Computed values

When chromium(II) chloride (Pnnm, no. 58) is calculated with vdW-DF3-opt2, the spin moment of Cr is 3.29 μB. When CrCl2 (Pnnm) is measured, the ordered moment is 3.86 μB (distorted rutile, for Cr). We ran r2SCAN, Reuss's bound at 300 K on cattierite (cobalt disulfide) and found that its bulk modulus is 110 GPa. As measured, CoS2 (Pa-3) has a bulk modulus of 118.3 GPa (cattierite, single crystal, linear P-V fit to 3.6 GPa, static compression). We ran BLYP on CeRu4Sb12 (Im-3, no. 204) and found that its formation energy is -0.21 eV per atom. We ran PBE0 on matlockite-type lead fluorobromide and found that its isotropic shear modulus is 13.9 GPa, its isotropic Young's modulus is 35.5 GPa, its isotropic Poisson's ratio is 0.281, its elastic constant C11 is 72.4 GPa, its elastic constant C12 is 34.2 GPa and its elastic constant C13 is 24.3 GPa. We ran PBE+D3 on KTP-type rubidium titanyl phosphate and found that its formation energy is -2.65 eV per atom. When In(OH)3 (R-3) (on the r2SCAN structure) is calculated with an optimally tuned hybrid with spin-orbit coupling, the theoretical band gap is 6.12 eV. Experimentally, In(OH)3 (cubic, Im-3) has a band gap of 4.99 eV (powder, UV-vis diffuse reflectance). We ran HSE06 on B33 ZrNi (Cmcm) and found that its lattice constant a is 3.226 Å, its lattice constant b is 10.051 Å and its lattice constant c is 4.056 Å. As measured, it has a = 3.262, b = 9.972, c = 4.103 Å (orthorhombic Cmcm, 300 K, powder XRD, on the paper's own axes). We ran r2SCANh on cubic scandium fluoride and found that its isotropic shear modulus is 44.5 GPa, its isotropic Young's modulus is 116 GPa, its isotropic Poisson's ratio is 0.307, its elastic constant C11 is 263 GPa, its elastic constant C12 is 19.2 GPa and its elastic constant C13 is 19.2 GPa. We ran HSE06 on θ-copper dialuminide and found that its formation energy is -0.15 eV per atom. In the lab, CuAl2 (I4/mcm) shows a formation enthalpy of -0.141 eV/atom (298 K). We ran vdW-DF-cx on hausmannite (manganese(II,III) oxide) and found that its formation energy is -1.69 eV per atom. As measured, it has a formation enthalpy of -1386.6 kJ/mol (298 K). We ran vdW-DF-cx on Na5Al3F14 (P4/mnc, no. 128) and found that its formation energy is -3.32 eV per atom. Measurements on it find a formation enthalpy of -7580 kJ/mol (298 K, thermochemical tables). When Cd12Ge17B8O58 (P-4, no. 81) is calculated with GGA-PBEsol, the formation energy is -1.76 eV per atom. We ran BLYP on pyrochlore Y2Ti2O7 (Fd-3m) and found that its isotropic shear modulus is 95.5 GPa, its isotropic Young's modulus is 243 GPa, its isotropic Poisson's ratio is 0.271, its elastic constant C11 is 322 GPa, its elastic constant C12 is 104 GPa and its elastic constant C13 is 104 GPa. Experimentally, it has a C11 of 329.5 GPa (single crystal, resonant ultrasound spectroscopy). We ran HSEsol on dolomite CaMg(CO3)2 (R-3) and found that its theoretical least direct gap is 7.71 eV. We ran r²SCAN on Na2SrGeS4 (R3c, no. 161) and found that its formation energy is -1.39 eV per atom. When Sr2CuO2Br2 (I4/mmm, no. 139) is calculated with LDA, the spin moment of Cu is 0.00 μB. When wolframite indium niobate is calculated with RPBE, the elastic constant C33 is 252 GPa, the elastic constant C44 is 59.2 GPa and the elastic constant C66 is 31.5 GPa. We ran BLYP on C15 CsBi2 and found that its volume is 43.5 Å³ per atom. We ran HSE06 on inverse spinel cobalt gallate (Imma, no. 74) and found that its static dielectric constant is 10.4. When CoGa2O4 (spinel, Fd-3m) is measured, the static permittivity is 9.2. We ran r2SCAN-L on geversite (platinum diantimonide) and found that its formation energy is -0.45 eV per atom. Experiment gives it a formation enthalpy of -159.6 kJ/mol (powder, high-temperature direct synthesis calorimetry). When Mg3(BO3)2 (Pnnm) is calculated with r2SCAN0, the theoretical least direct gap is 9.04 eV. When TiOCl (Pmmn) is calculated with revPBE+D3, the spin moment of Ti is 0.00 μB. When uranium tetraboride (P4/mbm, no. 127) is calculated with r²SCAN, the formation energy is -0.57 eV per atom. Measurements on UB4 (P4/mbm) find a formation enthalpy of -245.6 kJ/mol (298 K). When antifluorite sodium selenide (Fm-3m, no. 225) (cell and ions relaxed in r2SCAN+rVV10) is calculated with QSGW with the vertex, the theoretical least direct gap is 4.56 eV.